Calculations on rhombohedral BiAlS₃ (R3c) with GGA-PBEsol yield a V/N of 20.9 Å³/atom.
Calculations on CdHgS2 (P3m1) with Stillinger-Weber (force field) yield a V/N of 25.0 Å³/atom.
Calculations on monoclinic Cd₄SeTe₃ (Cm) (+1.2% biaxial strain parallel to (100)) with r2SCAN meta-GGA yield a V/N of 34.1 Å³/atom.
With optB86b-vdW, we obtain for rocksalt titanium nitride (Fm3̄m) a V/N of 9.5 Å³/atom. As measured, TiN (Fm-3m) has a volume of 9.51 Å³/atom (diffraction).
Calculations on orthorhombic Hf₂ZrV (Imm2) (+1% biaxial strain parallel to (001)) with PET-OMat-S (machine-learned potential) yield a V/N of 20.7 Å³/atom.
With MACE-MPA-0 (machine-learned potential), we obtain for orthorhombic MgZn₂S₃ (Imm2) a V/N of 21.2 Å³/atom.
With GGA-PBEsol, we obtain for vacancy-ordered double perovskite cesium hexabromostannate a V/N of 35.1 Å³/atom.
Calculations on cubic vanadium (Im3̄m) (+1% biaxial strain parallel to (110)) with GGA-PBE yield a V/N of 13.5 Å³/atom. In experiments on unstrained V (Im-3m), the volume is 13.83 Å³/atom (298 K, diffraction).